{"formula": "BaCuP", "sg": "P63/mmc", "case": "+1% uniaxial strain along [0001]", "xc": "DFT (LDA)", "lattice parameter along the a axis [Å]": 4.078, "cell length c [Å]": 9.243, "density [g cm⁻³]": 5.784, "avg. NN distance r_NN [Å]": 2.669, "shortest Ba–X distance (X in the first shell) [Å]": 3.299, "largest Ba–ligand distance in the first coordination shell [Å]": 3.299, "measured": "unstrained BaCuP (P63/mmc): a = 4.239 Å (X-ray diffraction)"}
{"formula": "ordered W0.5Mo0.5Se0.75Te1.25", "sg": "Pm", "xc": "PBE+D3(BJ)", "lattice parameter along the a axis [Å]": 6.197, "b-axis lattice constant [Å]": 3.375, "cell length c [Å]": 13.29, "density [g cm⁻³]": 8.624, "avg. NN distance r_NN [Å]": 2.658, "angle between the a and c axes of the conventional cell [°]": 96.24}
{"formula": "TaWMoS6", "sg": "P3m1", "xc": "r2SCAN+D3(BJ)", "lattice parameter along the a axis [Å]": 3.222, "cell length c [Å]": 18.30, "density [g cm⁻³]": 6.590, "avg. NN distance r_NN [Å]": 2.423, "shortest W–X distance (X in the first shell) [Å]": 2.414, "largest W–ligand distance in the first coordination shell [Å]": 2.416}
{"formula": "ordered Mg0.5Cd0.5Te", "sg": "Cm", "xc": "DFT-PBE", "lattice parameter along the a axis [Å]": 16.07, "b-axis lattice constant [Å]": 9.280, "cell length c [Å]": 7.588, "density [g cm⁻³]": 4.600, "avg. NN distance r_NN [Å]": 2.830, "angle between the a and c axes of the conventional cell [°]": 90.00}
{"formula": "HfSiO4", "sg": "Cmmm", "case": "-2% biaxial strain in the (001) plane", "xc": "DFT-PBE", "lattice parameter along the a axis [Å]": 6.244, "b-axis lattice constant [Å]": 6.432, "cell length c [Å]": 3.012, "density [g cm⁻³]": 7.428, "avg. NN distance r_NN [Å]": 1.845, "shortest Hf–X distance (X in the first shell) [Å]": 2.041, "measured": "unstrained HfSiO4 (zircon type (hafnon), I41/amd): density 6.97 g/cm³ (synthetic)"}
{"formula": "NiCoB2", "sg": "P21/m", "xc": "DFT-PBEsol", "lattice parameter along the a axis [Å]": 3.881, "b-axis lattice constant [Å]": 2.966, "cell length c [Å]": 5.354, "density [g cm⁻³]": 7.507, "avg. NN distance r_NN [Å]": 1.940, "angle between the a and c axes of the conventional cell [°]": 90.77}
{"formula": "ordered HgS0.5Se0.5", "sg": "P1", "xc": "DFT-PBEsol", "lattice parameter along the a axis [Å]": 4.251, "b-axis lattice constant [Å]": 7.375, "cell length c [Å]": 8.145, "density [g cm⁻³]": 7.807, "avg. NN distance r_NN [Å]": 2.580}
{"formula": "BaAl2PbO6", "sg": "R32", "xc": "DFT-PBE", "lattice parameter along the a axis [Å]": 5.463, "cell length c [Å]": 13.58, "density [g cm⁻³]": 7.019, "avg. NN distance r_NN [Å]": 2.045, "shortest Pb–X distance (X in the first shell) [Å]": 2.233, "largest Pb–ligand distance in the first coordination shell [Å]": 2.233}
{"formula": "B31 NiSi", "case": "-0.5% uniaxial strain along [010]", "xc": "DFT-PBEsol", "lattice parameter along the a axis [Å]": 5.149, "b-axis lattice constant [Å]": 3.299, "cell length c [Å]": 5.562, "density [g cm⁻³]": 6.101, "avg. NN distance r_NN [Å]": 2.266, "shortest Ni–X distance (X in the first shell) [Å]": 2.266, "measured": "NiSi (Pnma): a = 5.175, b = 3.332, c = 5.609 Å (diffraction, on the paper's own axes); unstrained NiSi (B31 (MnP type), Pnma): density 5.86 g/cm³"}
{"formula": "InBNSb", "sg": "P3m1", "case": "+1.5% biaxial strain in the (11-20) plane", "xc": "DFT-PBEsol", "lattice parameter along the a axis [Å]": 3.631, "cell length c [Å]": 6.204, "density [g cm⁻³]": 6.201, "avg. NN distance r_NN [Å]": 1.900, "shortest Sb–X distance (X in the first shell) [Å]": 2.309, "largest Sb–ligand distance in the first coordination shell [Å]": 2.310}
{"formula": "YTaCu2Si4", "sg": "P4mm", "xc": "DFT-PBEsol", "lattice parameter along the a axis [Å]": 3.637, "cell length c [Å]": 9.373, "density [g cm⁻³]": 6.819, "avg. NN distance r_NN [Å]": 2.516, "shortest Cu–X distance (X in the first shell) [Å]": 2.346, "largest Cu–ligand distance in the first coordination shell [Å]": 2.572}
{"formula": "In2GaAlSb4", "sg": "P3m1", "case": "-3.6% biaxial strain in the (11-20) plane", "xc": "DFT-PBE", "lattice parameter along the a axis [Å]": 4.443, "cell length c [Å]": 14.42, "density [g cm⁻³]": 5.311, "avg. NN distance r_NN [Å]": 2.705, "shortest Al–X distance (X in the first shell) [Å]": 2.651, "largest Al–ligand distance in the first coordination shell [Å]": 2.734}
{"formula": "Mg2MnV2O8", "sg": "C2/c", "xc": "PBE+U", "lattice parameter along the a axis [Å]": 18.68, "b-axis lattice constant [Å]": 5.969, "cell length c [Å]": 5.037, "angle between the a and c axes of the conventional cell [°]": 90.10}
{"formula": "Ta2NbMoC4", "sg": "Cm", "case": "+0.8% biaxial strain in the (001) plane", "xc": "DFT-PBE", "lattice parameter along the a axis [Å]": 10.48, "b-axis lattice constant [Å]": 3.168, "cell length c [Å]": 5.464, "density [g cm⁻³]": 11.13, "avg. NN distance r_NN [Å]": 2.202, "shortest C–X distance (X in the first shell) [Å]": 2.189}
{"formula": "Si2GeO6", "sg": "C222", "case": "+1% uniaxial strain along [100]", "xc": "DFT-PBEsol", "lattice parameter along the a axis [Å]": 5.194, "b-axis lattice constant [Å]": 9.034, "cell length c [Å]": 5.639, "density [g cm⁻³]": 2.822, "avg. NN distance r_NN [Å]": 1.632, "shortest Si–X distance (X in the first shell) [Å]": 1.618}
{"formula": "LiLaCdP2", "sg": "Pmmm", "case": "at 5 GPa", "xc": "DFT-PBEsol", "lattice parameter along the a axis [Å]": 3.897, "b-axis lattice constant [Å]": 4.019, "cell length c [Å]": 5.750, "density [g cm⁻³]": 5.904, "avg. NN distance r_NN [Å]": 2.576, "shortest Cd–X distance (X in the first shell) [Å]": 2.647}
{"formula": "Mn2NiV6O18", "sg": "P-1", "xc": "PBE+U", "lattice parameter along the a axis [Å]": 4.958, "b-axis lattice constant [Å]": 7.349, "cell length c [Å]": 9.179}
{"formula": "Ag5NiSn2", "sg": "Pmmn", "case": "-0.8% biaxial strain in the (100) plane", "xc": "DFT-PBEsol", "lattice parameter along the a axis [Å]": 4.692, "b-axis lattice constant [Å]": 5.700, "cell length c [Å]": 10.19, "density [g cm⁻³]": 10.18, "avg. NN distance r_NN [Å]": 2.804, "shortest Ag–X distance (X in the first shell) [Å]": 2.796}
{"formula": "YInF6", "sg": "P4/mmm", "case": "-1.5% biaxial strain in the (110) plane", "xc": "DFT-r2SCAN", "lattice parameter along the a axis [Å]": 4.255, "cell length c [Å]": 8.342, "density [g cm⁻³]": 3.495, "avg. NN distance r_NN [Å]": 2.088, "shortest In–X distance (X in the first shell) [Å]": 2.023, "largest In–ligand distance in the first coordination shell [Å]": 2.127}
{"formula": "NaBaZrBiO6", "sg": "P4/nmm", "case": "-1% uniaxial strain along [110]", "xc": "DFT-r2SCAN", "lattice parameter along the a axis [Å]": 5.863, "cell length c [Å]": 8.382, "density [g cm⁻³]": 6.415, "avg. NN distance r_NN [Å]": 2.234, "shortest O–X distance (X in the first shell) [Å]": 2.012, "largest O–ligand distance in the first coordination shell [Å]": 2.179}
{"formula": "NbVZn6", "sg": "P4/mmm", "xc": "DFT-PBE", "lattice parameter along the a axis [Å]": 3.884, "cell length c [Å]": 7.731, "density [g cm⁻³]": 7.635, "avg. NN distance r_NN [Å]": 2.711, "shortest V–X distance (X in the first shell) [Å]": 2.699, "largest V–ligand distance in the first coordination shell [Å]": 2.746}
{"formula": "δ3-MoN", "case": "-3% uniaxial strain along [0001]", "xc": "DFT-PBEsol", "lattice parameter along the a axis [Å]": 5.746, "cell length c [Å]": 5.454, "density [g cm⁻³]": 9.366, "avg. NN distance r_NN [Å]": 2.120, "shortest Mo–X distance (X in the first shell) [Å]": 2.107, "largest Mo–ligand distance in the first coordination shell [Å]": 2.182, "measured": "unstrained MoN (hexagonal): density 9.18 g/cm³ (theoretical density); unstrained MoN (hexagonal, N superlattice, P63mc): a = 5.725, c = 5.608 Å"}
{"formula": "SrCa2F6", "sg": "I4/mmm", "xc": "DFT-PBEsol", "lattice parameter along the a axis [Å]": 3.910, "cell length c [Å]": 16.69, "density [g cm⁻³]": 3.666, "avg. NN distance r_NN [Å]": 2.382, "shortest Ca–X distance (X in the first shell) [Å]": 2.370, "largest Ca–ligand distance in the first coordination shell [Å]": 2.374}
{"formula": "Hf2Ti2CrC5", "sg": "R-3m", "case": "+2% biaxial strain in the (0001) plane", "xc": "DFT-PBEsol", "lattice parameter along the a axis [Å]": 3.163, "cell length c [Å]": 37.16, "density [g cm⁻³]": 8.740, "avg. NN distance r_NN [Å]": 2.185, "shortest C–X distance (X in the first shell) [Å]": 2.112, "largest C–ligand distance in the first coordination shell [Å]": 2.270}
{"formula": "ordered Sc0.8In0.2N", "sg": "R-3m", "xc": "DFT-PBEsol", "lattice parameter along the a axis [Å]": 3.193, "cell length c [Å]": 38.78, "density [g cm⁻³]": 5.306, "avg. NN distance r_NN [Å]": 2.241, "shortest In–X distance (X in the first shell) [Å]": 2.298, "largest In–ligand distance in the first coordination shell [Å]": 2.298}
{"formula": "BaLaNi2O5", "sg": "P4/mmm", "xc": "PBE+U", "lattice parameter along the a axis [Å]": 3.975, "cell length c [Å]": 7.779}
{"formula": "PbBi2Te4", "sg": "I-4m2", "case": "at 3 GPa", "xc": "DFT-PBE", "lattice parameter along the a axis [Å]": 6.249, "cell length c [Å]": 12.37, "density [g cm⁻³]": 7.803, "avg. NN distance r_NN [Å]": 3.093, "shortest Te–X distance (X in the first shell) [Å]": 3.050, "largest Te–ligand distance in the first coordination shell [Å]": 3.185, "measured": "PbBi2Te4 (trigonal, R-3m) at ambient pressure: density 7.92 g/cm³"}
{"formula": "Li2SbNbO6", "sg": "R-3", "case": "-1% uniaxial strain along [11-20]", "xc": "DFT-PBEsol", "lattice parameter along the a axis [Å]": 5.139, "cell length c [Å]": 13.78, "density [g cm⁻³]": 5.158, "avg. NN distance r_NN [Å]": 1.959, "shortest Nb–X distance (X in the first shell) [Å]": 1.973, "largest Nb–ligand distance in the first coordination shell [Å]": 1.979}
{"formula": "Pb2ZrSnO6", "sg": "P4/mmm", "case": "at 2.5 GPa", "xc": "DFT-PBE", "lattice parameter along the a axis [Å]": 4.149, "cell length c [Å]": 8.215, "density [g cm⁻³]": 8.457, "avg. NN distance r_NN [Å]": 2.225, "Zr-site bond length averaged over the 6 nearest neighbours [Å]": 2.076}
{"formula": "Eu3Ni6Si2", "sg": "Im-3m", "xc": "PBE+U", "lattice parameter along the a axis [Å]": 8.981}
{"formula": "MnCoPtPd", "sg": "Pmm2", "case": "-1% uniaxial strain along [100]", "xc": "DFT-PBE", "lattice parameter along the a axis [Å]": 2.723, "b-axis lattice constant [Å]": 3.722, "cell length c [Å]": 5.482, "density [g cm⁻³]": 12.42, "avg. NN distance r_NN [Å]": 2.670, "shortest Mn–X distance (X in the first shell) [Å]": 2.691}
{"formula": "PtCu2Al6", "sg": "I4/mmm", "case": "at 3 GPa", "xc": "DFT (LDA)", "lattice parameter along the a axis [Å]": 4.029, "cell length c [Å]": 17.14, "density [g cm⁻³]": 5.778, "avg. NN distance r_NN [Å]": 2.457, "Pt-site bond length averaged over the 8 nearest neighbours [Å]": 2.510}